When Zn<sub>2</sub>Sn<sub>2</sub>AsBiSb<sub>2</sub> [C2, monoclinic] is calculated with r2SCAN, the E<sub>form</sub> is -0.10 eV/atom.
We ran PBEsol on CuZrY<sub>4</sub> [P4/mmm, tetragonal] and found that its V/N is 25.9 A^3/atom.
When Fe<sub>4</sub>CaSrGe<sub>4</sub> [Cmmm, orthorhombic] is calculated with PBEsol, the V/N is 16.5 A^3/atom.
When AlIn<sub>3</sub>SbAs<sub>3</sub> [Cm, monoclinic] is calculated with HSE06, the v<sub>L</sub> (polycrystal) is 4.335 km s⁻¹, the speed of sound (shear waves, polycrystal) is 2.422 km s⁻¹ and the Debye temperature (elastic) is 262.9 K.
When BaZrS3 [Cmmm] is calculated with DSH, the calculated minimum direct energy gap is 1.688 eV. In experiments on BaZrS3 (Pnma), the band gap is 1.92 eV (single crystal, 295 K, band-to-band photoluminescence).
When tetragonal Pt<sub>2</sub>Si (biaxially strained by +2.4% in the (100) plane) is calculated with WC, the near-Fermi-level density of states (DOS, window half-width ≈ 0.2 eV) is 0.250 states/eV per atom and the average electron speed at the Fermi level is 10.78 10⁵ m/s.
When BiVO<sub>5</sub> [C2/c, monoclinic] (biaxially strained by +1.5% in the (001) plane) is calculated with r2SCAN, the E<sub>strain</sub> is 1.840 meV atom⁻¹ and the average in-plane normal stress (+ tensile, − compressive) is 1.246 GPa.
We ran TM on Au<sub>2</sub>Si [Cmc2<sub>1</sub>, orthorhombic] and found that its V/N is 17.8 A^3/atom.